Computed values

trigonal K2PtF6 (potassium hexafluoroplatinate(IV)) (space group No. 164); HSE06@PBE; computed smallest direct gap: 4.762 eV
layered lithium cobalt oxide, +1.5% [0001] uniaxial strain; SevenNet-0 (machine-learned potential); volume: 8.2 Å³ per atom [experimental value: unstrained LiCoO2 (R-3m): volume = 8.06 Å³/atom (diffraction)]